Simulation summary

VReS₄ [P-3m1, No. 164] was studied in r2SCAN meta-GGA, where its DOS near EF (about ±0.4 eV) equals 0.527 states/eV per atom, its spin polarization P close to the Fermi level equals -9.10 % and its maximum site-projected spin moment equals 0.792 μ_B.

Within DFT (PBEsol), ordered Mg₀.₄Zn₀.₆Te [Imm2, No. 44] is found to have a formation energy of -0.55 eV/atom.

Within DFT (PBEsol), ZrGe3Si2N8 [C2] (+1.5% biaxial strain in the (001) plane) is found to have a calculated direct band gap of 1.765 eV.

wurtzite InN was studied in PBE+D3 (remark: doubtful), where its modulus of rigidity (Hill average) equals 50.70 GPa, its Hill Young's modulus EH equals 134.0 GPa, its C11 equals 198.7 GPa, its C12 equals 99.21 GPa, its C13 equals 79.50 GPa and its C33 equals 214.9 GPa. Experiment gives it a C12 of 104 GPa (wurtzite, 300 K). Experiment gives InN (P63mc) a C11 of 225 GPa (film, grazing-incidence inelastic x-ray scattering), a C13 of 108 GPa (film, grazing-incidence inelastic x-ray scattering) and a C33 of 265 GPa (film, grazing-incidence inelastic x-ray scattering).

CoFe [Cmm2, No. 35] was studied in DFT (PBEsol), where its cell volume per atom equals 10.9 A^3/atom. Experimentally, CoFe (Pm-3m) has a volume of 11.66 Å³/atom (diffraction).

Within DFT (PBE), Sc2InGaO6 [P-3m1] (+3% uniaxial strain along [11-20]) is found to have a cell parameter a of 3.367 Å, a c-axis length of 12.58 Å, a ρ of 4.853 g/cm³, a mean NN distance of 2.053 Å, a smallest first-neighbour distance of indium of 2.200 Å and a maximum distance from In to its first-shell neighbors of 2.265 Å.

KBiTi₂O₆ [Amm2, No. 38] was studied in DFT (PBE), where its formation energy equals -2.42 eV/atom.

O3-LiCoO₂ was studied in HSE06 hybrid DFT, where its calculated band-gap energy equals 4.19 eV.